DFT results

With DFT (PBEsol), we obtain for trigonal In₂Al₄P₅Sb (space group No. 156) (remark: doubtful: the gap is so narrow that the bands may be inverted) an effective mass of electrons of 0.36 m0. With HSE06@PBE, we obtain for trigonal InGaP₂ (space group No. 156) (under 1 GPa pressure) a calculated band gap of 1.47 eV. In the lab, In0.5Ga0.5P (alloy) at ambient pressure shows a band gap of 1.99 eV (13 K, direct). With PET-OMAD-S (machine-learned potential), we obtain for orthorhombic MgCd₄SSe₄ (space group No. 44) a compression modulus of 51 GPa. Calculations on gray Se (ε_[11̄00] = +1.5%, uniaxial) with optB88-vdW (remark: doubtful: it relaxed to a cell whose proportions differ from the given one's by over 8%) yield an average volume per atom of 27.1 Å^3/atom. Measurements on unstrained Se (P3121) find a volume of 26.10 Å³/atom (diffraction). With WC, we obtain for RbTcF6 (space group Fm-3m) an average volume per atom of 25.1 Å^3/atom. Calculations on tetragonal Mo₃Rh₂Cu₃ (space group No. 115) with DFT (PBEsol) yield a density of states N(E) averaged over approximately E_F ± 0.2 eV of 0.803 states/eV per atom, a shear modulus (VRH average) of 75.30 GPa, a modulus of elasticity (Hill average) of 204.4 GPa, a single-crystal elastic constant C11 of 278.4 GPa, a single-crystal elastic constant C12 of 205.9 GPa and a single-crystal elastic constant C13 of 215.8 GPa. With HISS, we obtain for tetragonal BaAg₂Sn₂ (space group No. 139) ((100) biaxial strain, ε = +1.5%) a density of states N(E) averaged over approximately E_F ± 0.2 eV of 0.335 states/eV per atom, a ΔE vs. the undeformed cell of 3.876 meV per atom and an average in-plane stress (tensile positive) of 1.491 GPa. Calculations on tetragonal CdAl₂GeN₄ (space group No. 121) with r2SCAN meta-GGA yield a calculated density of 5.238 g/cc, a mean nearest-neighbour distance of 1.923 Å, a lattice parameter along the a axis of 4.621 Å, a c-axis length of 8.759 Å and an average nearest-neighbor distance at the 4-coordinate Cd site of 2.209 Å. Calculations on hexagonal KGaO₂ (space group No. 194) with DFT (PBEsol) yield a static dielectric constant ε_0 of 11.8. Calculations on tetragonal BaZnGa₂Al (space group No. 119) (ε_[001] = +2%, uniaxial) with MS-PBEl yield a density of states N(E) averaged over approximately E_F ± 0.2 eV of 0.329 states/eV per atom. With r2SCANh, we obtain for tetragonal YZr₂NbO₈ (space group No. 82) a calculated minimum direct energy gap of 5.044 eV. Calculations on rhombohedral HgZn₄S₂Se₃ (space group No. 160) with SG4 yield a harmonic average of the effective mass of holes over crystal directions of 0.252 m0.